DFT results

## SrRhTeO6 (P312)
DFT-HSE06 results
remark: the magnetic order is undecided
net magnetic moment μ: 0.11 μ_B/atom

## (212)-oriented Pd13Ge2 surface (P-1)
r2SCAN+rVV10 results
work function: 5.11 eV

## Fe15O16 (P1)
r2SCAN+U results
calculated density: 5.50 g/cm3
formation energy ΔE_cp relative to the most competing phases: 59 meV atom⁻¹

## Y3GaS2 (C2/m)
DFT-HSE06 results
calculated bandgap energy: 0.00 eV

## Ta2NbAu2 (I4/mmm)
DFT-r2SCAN results
calculated density: 16.03 g/cm3
formation energy ΔE_cp relative to the most competing phases: -1 meV atom⁻¹
E_coh per atom: 6.02 eV atom⁻¹
Fermi-level density of states: 0.63 per eV per atom

## SrCu3O4 (Cmmm)
r2SCAN+U results
net magnetic moment μ: 0.00 μ_B/atom

## (10-11)-oriented Zr2CS MAX phase surface (P63/mmc)
DFT-r2SCAN results
E_surf: 2.01 J/m^2

## CuAsS2 (Pnma)
DFT-r2SCAN results
compression modulus: 36 GPa

## SrP3 (C2/m)
DFT-r2SCAN results
cell volume per atom: 22.4 Å³/atom

## Ag2GeO3 (Cmc21), (201) surface
DFT-r2SCAN results
remark: perhaps lowered by a distortion
E_surf: 0.69 J/m^2

## Ba3Ge2As4 (P21/c)
r2SCAN+rVV10 results
calculated density: 5.19 g/cm3
formation energy ΔE_cp relative to the most competing phases: -2 meV atom⁻¹
E_coh per atom: 3.97 eV atom⁻¹

## Ca3VO6 (Cmc21)
HSE06, on the structure from r2SCAN results
ε_∞: 5.67

## tetragonal Sr8Fe8O23
r2SCAN+U results
E_f: -2.28 eV atom⁻¹

## ZrTa3N4 (Pm-3m), wavelength: 633, thickness: 10
PBEsol, from the optical spectrum results
Drude plasma energy ħω_p: 10.15 eV

## Ti2Ni3Cu3 (R32)
phonons alone in r2SCAN, at 300 K results
electron MFP at 300 K (r²SCAN, incl. SOC correction if any): 7.8 nm
phonon-limited electrical resistivity at 300 K: 31.56 μΩ cm

## Ba3Cu4As4 (C2/m)
DFT-r2SCAN results
E_f: -0.76 eV atom⁻¹

## LaPd2Si (Cmcm)
DFT-r2SCAN results
calculated density: 7.85 g/cm3
formation energy ΔE_cp relative to the most competing phases: -9 meV atom⁻¹
Fermi-level density of states: 0.54 per eV per atom

## Bi2Ga4O9 (P21212), temperature: 900, bands: hse06, carriers: electrons, doping: 19
strained cells' levels (r2SCAN, without spin-orbit coupling) results
conduction-band deformation potential: 2.5 eV

## Ga3AlP4 (I-42m)
G₀W₀@r2SCAN, with spin-orbit coupling where it matters, at 300 K results
valence-band density of states mass from G₀W₀: 0.97 m_e

## Sc6Sb5Te (C2/m)
the Boltzmann equation for a metal (on r2SCAN's electron-phonon coupling, with PBEsol's spin-orbit correction) results
electron MFP at 300 K (r²SCAN, incl. SOC correction if any): 16.9 nm
resistivity due to phonon scattering at 300 K, calculated with the r2SCAN functional and any correction for spin-orbit interaction: 19.42 μΩ cm
ρ(300 K) for 8 nm × 8 nm wire (r2SCAN, SOC-corrected where applicable): 61.6 μΩ cm
electron transport relaxation time τ_tr at 300 K (Drude model, r2SCAN, incl. any SOC correction): 26.7 fs
ratio of the resistivity along the least conductive direction to that along the most conductive: 1.02
electrical resistivity due to phonon scattering at 300 K along the least resistive direction: 19.18 μΩ cm

## Na2SiO3 (Cmc21)
DFT-r2SCAN results
calculated density: 2.65 g/cm3
formation energy ΔE_cp relative to the most competing phases: -46 meV atom⁻¹
E_coh per atom: 5.11 eV atom⁻¹
observed: density 2.614 g/cm³

## TaSbO4 (I41/amd)
r2SCAN+rVV10 results
cell volume per atom: 14.8 Å³/atom
observed: TaSbO4 (Pnna): volume 13.37 Å³/atom (diffraction)

## HgBeTe2 (I-42d)
HSEsol results
E_f: -0.37 eV atom⁻¹

## CaOsO3 (Pnma)
DFT-r2SCAN results
calculated density: 8.05 g/cm3
formation energy ΔE_cp relative to the most competing phases: 86 meV atom⁻¹
E_coh per atom: 5.71 eV atom⁻¹
Fermi-level density of states: 0.30 per eV per atom

## YTiNi (P4/nmm)
DFT-r2SCAN results
calculated density: 5.57 g/cm3
formation energy ΔE_cp relative to the most competing phases: -38 meV atom⁻¹
Fermi-level density of states: 1.00 per eV per atom

## ZnMnSn2O6 (R3)
r2SCAN+U results
net magnetic moment μ: 0.00 μ_B/atom

## HfTi3N (Pmn21)
r2SCAN+rVV10 results
energy width of the hyperbolic regime: 0.00 eV
chroma: 6
perceptual lightness L*: 78
red–green coordinate a*: -1
b* color value (+ yellow, − blue): 6
lowest of the three principal plasma energies: 1.19 eV

## Al5As3Se3 (Cm), carriers: both
a model fitted to full electron-phonon transport (PBEsol, on bands fitted to HSE06's) results
remark: not converged
n-type PF_max (averaged over directions, model fitted to full electron-phonon matrix elements): 9.0 μW/(cm K²)

## Ti3WC4 (R-3m)
G₀W₀@r2SCAN results
inelastic lifetime τ of 2 eV electrons in the G0W0 approximation: 9.7 fs
inelastic mean free path (IMFP) of 2 eV electrons from G₀W₀: 2.89 nm
inelastic mean free path (IMFP) of 5 eV electrons from G₀W₀: 1.2 nm
G0W0 hole lifetime at 2 eV: 16.3 fs
G0W0 hole inelastic mean free path at 2 eV: 8.6 nm

## CaNb2O6 (Pc)
r2SCAN+U results
calculated density: 4.52 g/cm3
formation energy ΔE_cp relative to the most competing phases: 50 meV atom⁻¹
observed: CaNb2O6 (orthorhombic, Pbcn): density 4.7 g/cm³ (single crystal, directly measured, not X-ray, direct density measurement)

## SrRuO4 (I41/a)
DFT-r2SCAN results
cell volume per atom: 14.6 Å³/atom

## RaSr2MgSi2O8 (P-3m1)
DFT-r2SCAN results
net magnetic moment μ: 0.00 μ_B/atom